First-principles data

At the r2SCAN level, cubic iron tantalum silicide (Fe2TaSi) in Fm-3m shows a heat of formation of -0.29 eV per atom.
At the r²SCAN+rVV10 level, trigonal yttrium oxyfluoride in P-3m1 shows a heat of formation of -4.24 eV per atom. When YOF (R-3m) is measured, the formation enthalpy is -1235 kJ/mol, or -4.266 eV/atom (powder, 298 K, oxide melt drop solution calorimetry).
At the r²SCAN+rVV10 level, LaPdSbO6 in P312 shows a heat of formation of -1.96 eV per atom.
At the r2SCAN level, monoclinic zinc beryllium aluminum fluoride (ZnBeAlF7) in P2_1/m shows a heat of formation of -3.31 eV per atom.